DFT results

SrGa2As2 (space group P21/c), -1% biaxial strain in the (001) plane by HSE06@PBE → calculated minimum vertical band gap 1.856 eV
2H-AlP by GW (G0W0@PBE) → calculated minimum vertical band gap 3.296 eV [lab value: AlP (F-43m): smallest direct gap 3.62 eV]
h-BN (space group P63/mmc), +3% uniaxial strain along [11-20] by HSE06@PBE → calculated minimum vertical band gap 4.684 eV [lab value: BN (hexagonal (layered), P63/mmc): smallest direct gap 6.42 eV (film, 300 K, photocurrent excitation spectroscopy)]
GaAl7N4P4 (space group Pm, No. 6), shear strain of +3% between the [010] and [001] directions by HSE06 (remark: doubtful: the step to a band edge, which was taken from another method's bands, may not hold here) → calculated minimum vertical band gap 0.418 eV